crystal & symmetry & functional & G-modulus [GPa] & Young modulus [GPa] & observed \\
\hline
Li11FeW7O28 & Cm & r2SCAN+U & 30 & 79 & - \\
rhombohedral InGeTe2 & R-3m, #166 & r2SCAN+rVV10 & 23 & 60 & - \\
orthorhombic Zr2CdTl intermetallic & Cmmm, #65 & DFT-r2SCAN & 46 & 119 & - \\
C40 VSi2 & - & r2SCAN+rVV10 & 165 & 384 & shear modulus 147.9 GPa (single crystal, Hill average of measured single-crystal elastic constants), Young's modulus 331 GPa \\
SrPd6P2 & Pa-3 & DFT-r2SCAN & 38 & 104 & - \\
rhombohedral La4SiO2 & R-3m, #166 & r2SCAN+rVV10 & 20 & 53 & - \\
monoclinic Cs3AlO3 (cesium aluminum oxide) & P21/c, #14 & r2SCAN+rVV10 & 12 & 31 & - \\
monoclinic P2Te2O9 & Cc, #9 & DFT-r2SCAN & 42 & 101 & - \\
orthorhombic ScTeBr & Pmmn, #59 & DFT-r2SCAN & 11 & 28 & - \\
Th2S3-type Ti2O3 & - & DFT-r2SCAN & 162 & 403 & Ti2O3 (R-3c): shear modulus 94.5 GPa \\
trigonal ordered CdSe0.8S0.2 & P3m1, #156 & DFT-r2SCAN & 15 & 42 & - \\
chalcopyrite AlCuSe2 & I-42d, #122 & DFT-r2SCAN & 32 & 83 & - \\
monoclinic Hg3As2O8 & P21/c, #14 & DFT-r2SCAN & 20 & 53 & - \\
orthorhombic PdSe2 & - & DFT-r2SCAN & 19 & 49 & - \\
maricite-type VMgAgO4 & - & DFT-r2SCAN & 43 & 113 & - \\
Hg2TeO5 & Pna21 & DFT-r2SCAN & 35 & 93 & - \\
rhombohedral PbIn3O6 (lead indium oxide) & R-3, #148 & DFT-r2SCAN & 51 & 136 & - \\
monoclinic RhIn2Si2 (rhodium indium silicide) & C2/m, #12 & DFT-r2SCAN & 26 & 71 & - \\
MgAs2O6 & P-31m & DFT-r2SCAN & 91 & 227 & - \\
tetragonal RbNaS (rubidium sodium sulfide) & P4/nmm, #129 & r2SCAN+rVV10 & 13 & 34 & - \\
MgGeO3 & Pbca & DFT-r2SCAN & 66 & 166 & - \\
monoclinic Na2Al2P2O12S & Cc, #9 & r2SCAN+rVV10 & 66 & 168 & - \\
monoclinic In2Na2GeS6 & Cc, #9 & r2SCAN+rVV10 & 11 & 28 & - \\
tetragonal CdIn2Se4 (cadmium indium selenide) & I-42m, #121 & r2SCAN+rVV10 & 16 & 42 & - \\
monoclinic RbCr3S5 (rubidium chromium sulfide) & C2/m, #12 & DFT-r2SCAN & 38 & 94 & - \\
tetragonal In3CuP2S2 & P-4m2, #115 & DFT-r2SCAN & 30 & 78 & - \\
Sc5Si6 & Cmmm & r2SCAN+rVV10 & 71 & 175 & - \\
tetragonal Na2MgSnS4 (sodium magnesium tin sulfide) & I-4, #82 & DFT-r2SCAN & 9 & 25 & - \\
orthorhombic Ta3SiC & Cmcm, #63 & DFT-r2SCAN & 134 & 343 & - \\
cubic Sc2AgTl intermetallic & Fm-3m, #225 & r2SCAN+rVV10 & 40 & 103 & - \\
monoclinic Zr2Ni6Cu intermetallic & C2/m, #12 & DFT-r2SCAN & 78 & 206 & - \\
tetragonal Zn4CdTe4S & I-4, #82 & r2SCAN+rVV10 & 24 & 62 & - \\